DFT results

Formula & Symmetry & Functional & ΔHf [eV atom⁻¹] & experiment \\
\hline
L21 Ni2TaAl & - & AM05 & -0.5 & - \\
FeB-type MnB & Pnma & PBEsol & -0.5 & formation enthalpy -75.3 kJ/mol, or -0.39 eV/atom (298 K) \\
ilmenite-type nickel titanate & - & r2SCAN0 & -2.8 & formation enthalpy -287.35 kcal/mol (298 K) \\
SrCd2Sb2 & P-3m1, #164 & r2SCAN-L & -0.6 & - \\
half-Heusler hafnium nickel tin & - & vdW-DF3-opt2 & -0.7 & - \\
MgNi3C & Pm-3m & vdW-DF2 & -0.1 & - \\
Cr3Si-type V3Ge & - & vdW-DF3-opt2 & -0.3 & formation enthalpy -141.2 kJ/mol, or -0.3659 eV/atom (cubic, 298 K) \\
PbF2 & Fm-3m & RPBE & -2.3 & formation enthalpy -675.99 kJ/mol (β, 298.15 K) \\
bixbyite-type thulium(III) sulfide & - & rVV10 & -2.2 & - \\
LaAu & Pnma, #62 & r2SCAN+rVV10, corrected for spin-orbit coupling & -0.9 & - \\
β-magnesium molybdate & - & BEEF-vdW & -2.4 & formation enthalpy -1400.4 kJ/mol (monoclinic, 298 K) \\
α-dibismuth trimolybdenum dodecaoxide & - & r2SCAN+rVV10, corrected for spin-orbit coupling & -1.9 & - \\
MoSi2-type OsAl2 & - & vdW-DF-cx & -0.5 & - \\
YAu2 & I4/mmm, #139 & revPBE+D3 & -0.9 & formation enthalpy -253.8 kJ/mol, or -0.8768 eV/atom (high-temperature direct synthesis calorimetry) \\
Cs2AgSbCl6 double perovskite & Fm-3m & HSE06 & -1.4 & - \\
rock-salt RbBr & Fm-3m & revPBE & -1.8 & formation enthalpy -389 kJ/mol (298 K) \\
hexagonal lanthanum bromide & - & optB86b-vdW & -2.1 & formation enthalpy -907.2 kJ/mol \\
B1 potassium iodide & - & SCAN & -1.7 & formation enthalpy -327.9 kJ/mol (298 K) \\
pyrochlore ytterbium titanate & - & optB86b-vdW & -3.3 & - \\
Th3Si2 & P4/mbm & optB86b-vdW & -0.7 & formation enthalpy -279.6 kJ/mol (298 K) \\
lithium hydroxide (LiOH) & P4/nmm, #129 & PET-OMATPES (a learned potential that was trained on r2SCAN), at its own relaxed structure and not DFT's & -1.7 & formation enthalpy -487.4 kJ/mol (powder, 298.15 K, solution calorimetry in water) \\
rock-salt HfN & Fm-3m & PET-OMat (a learned potential that was trained on PBE), at its own relaxed structure and not DFT's & -1.7 & formation enthalpy -88.2 kcal/mol (B1, 298 K) \\
Heusler Pd2TiSn & Fm-3m & OFR2 & -0.6 & - \\
strontium bismuth niobate (SrBi2Nb2O9) & Cmc2_1, #36 & r²SCAN & -2.5 & - \\
Ru2MnGe & Fm-3m & r²SCAN & -0.4 & - \\
Li2SO4·H2O & P2_1, #4 & LDA & -1.9 & formation enthalpy -414.2 kcal/mol for Li2SO4(H2O) (298 K) \\
antifluorite Rb2O & Fm-3m & vdW-DF-cx & -1.0 & formation enthalpy -330 kJ/mol (antifluorite, 298 K) \\
ottemannite tin sesquisulfide & - & r2SCANh & -0.5 & formation enthalpy -63 kcal/mol (298 K) \\
Sr-åkermanite (Sr2MgSi2O7) & P-421m & HSE06 & -3.1 & formation enthalpy -921.74 kcal/mol, or -3.3309 eV/atom (298 K) \\
orthorhombic lanthanum gallate & Pnma, #62 & revPBE+D3 & -2.7 & - \\
LaAl & Cmcm & revPBE+D3 & -0.4 & - \\
HoIr & Pm-3m & SCAN & -1.0 & formation enthalpy -161 kJ/mol (298 K, high temperature calorimetry) \\